First-principles data

Q: What does GGA-PBE give for InGaPSb (space group Pmm2, #25)?
A: The lowest zone-center optical phonon frequency (negative if imaginary) is 56.35 cm⁻¹.

Q: What does r²SCAN give for KNa4LiSb2 (space group R-3m, #166)?
A: The harmonic mean of the directional hole effective masses is 0.483 m_0.

Task: estimate the optB88-vdW result for SnPbSi6 (space group R3m, #160).
Answer: volume per atom 24 Å3/atom

Q: What does PBE+U give for EuOs12C6 (space group R-3m, #166)?
A: The volume per atom is 13 Å3/atom.

Task: estimate the MACE-MPA-0 (machine-learned potential) result for BaSrZr2O6 (space group Cmcm, #63) (+1.6% biaxial strain in the (001) plane).
Answer: volume per atom 15 Å3/atom

Task: estimate the B3LYP result for LaH3O3 (space group P63, #173).
Answer: calculated lowest direct band-gap energy E_dir 6.191 eV

Task: estimate the GGA-PBE result for ZrSi5N8 (space group Pm, #6).
Answer: volume per atom 12 Å3/atom

Q: What does SevenNet-0 (machine-learned potential) give for Pb2HfTiO6 (space group P4/mmm, #123) (at 3 GPa)?
A: The volume per atom is 13 Å3/atom.

Q: What does GGA-PBEsol give for W2Nb3 (space group Fmmm, #69) (-1% biaxial strain in the (001) plane)?
A: The longest W bond length in the first coordination shell is 3.206 Å and the lattice strain perpendicular to the (001) planes is 1.185 %.

Task: estimate the PET-OMat-S (machine-learned potential) result for SnGe3Si2N8 (space group Pm, #6).
Answer: compression modulus 140 GPa

Task: estimate the r²SCAN result for InAl2B3N6 (space group P-6m2) (remark: doubtful: it includes the strain energy of another functional's geometry).
Answer: heat of formation 0.2 eV/atom

Task: estimate the HSE06@PBE result for InGa2AlO6 (space group Cm, #8).
Answer: calculated lowest direct band-gap energy E_dir 3.318 eV

Task: estimate the r²SCAN result for FeCuBC (space group Amm2, #38) (remark: not the ground state).
Answer: net spin moment 0.5 μB per atom

Task: estimate the GGA-PBE result for WMoN2 (space group Pnnm, #58) (+0.8% biaxial strain in the (001) plane).
Answer: a 4.989 Å, lattice parameter b 5.795 Å, lattice parameter c 2.837 Å, density 12.46 g/cm³, mean nearest-neighbour (NN) spacing 2.192 Å and minimum first-shell coordination distance d_min of Mo 2.193 Å

Q: What does MACE-MPA-0 (machine-learned potential) give for LaLuO3 (space group P3m1, #156)?
A: The volume per atom is 15 Å3/atom.

Task: estimate the GW (G₀W₀@PBEsol) result for CaSrO4 (space group I422) (+3% uniaxial strain along [001]).
Answer: calculated lowest direct band-gap energy E_dir 5.092 eV

Task: estimate the GGA-PBEsol result for BaSrHf2O6 (space group Amm2, #38).
Answer: density 7.982 g/cm³, mean nearest-neighbour (NN) spacing 2.227 Å, a 8.262 Å, lattice parameter b 5.843 Å, lattice parameter c 5.843 Å and Hf-site bond length averaged over the 6 nearest neighbours 2.066 Å

Q: What does GGA-PBE give for Al4P3As (space group R3m, #160) (+2.25% shear strain between [1-100] and [0001])?
A: The lowest zone-center optical phonon frequency (negative if imaginary) is 68.92 cm⁻¹.

Task: estimate the r²SCAN result for MnTe (space group P63/mmc, #194) (+1% biaxial strain in the (0001) plane).
Answer: calculated energy band gap 0.3 eV
Experimentally, MnTe (P63/mmc) has a band gap of 1.3 eV (roughly, an indirect gap, at liquid-helium temperature, on a bulk sample).

Task: estimate the HSE result for CdHgTe2 (space group P3m1, #156) (at 2 GPa).
Answer: calculated energy band gap 0.6 eV

Q: What does r²SCAN give for Fe7Ge4 (space group P-6m2, #187)?
A: The density of states within about 0.4 eV of the Fermi energy is 0.573 states/eV per atom, the spin polarization near E_F is -40.58 % and the maximum spin magnetic moment on a single atom is 2.806 μ_B.

Q: What does HSE give for CrPS3 (space group C2/m, #12)?
A: The maximum spin magnetic moment on a single atom is 2.901 μ_B.

Q: What does GGA-PBE give for CoAl (space group R-3m, #166) (no spin)?
A: The density of states within about 0.4 eV of the Fermi energy is 1.085 states/eV per atom and the relative energy (reference: run with ferromagnetic initial moments) is 20.74 meV per Co atom.

Task: estimate the GGA-PBE result for Sr2NbTiO6 (space group P4/mmm) (remark: doubtful: it includes the strain energy of another functional's geometry).
Answer: heat of formation -3.0 eV/atom